Au1 N1 V3 (#65) by r2SCAN → theoretical E_gap 0.0 eV
Cs3 La1 S6 Sm2 (#12) by HSE06 (remark: 4f levels left out) → theoretical E_gap 3.1 eV
B5 Ru3 Sr2 (#5) by r2SCAN → theoretical E_gap 0.0 eV
K1 O12 Sb3 Sr4 (#229) by HSE06 → theoretical E_gap 4.2 eV
Ba1 K4 S8 V2 (#72) by HSE06 → theoretical E_gap 2.5 eV
La6 Pd5 Rh1 (#71) by r2SCAN → theoretical E_gap 0.0 eV
BaAgSnTe3 (P21/m) by HSE06 → theoretical E_gap 0.0 eV
marcasite-type OsSb2 by HSE06 → theoretical E_gap 0.8 eV [measured: optical gap = 0.21 eV (at 298 K, by diffuse reflectance)]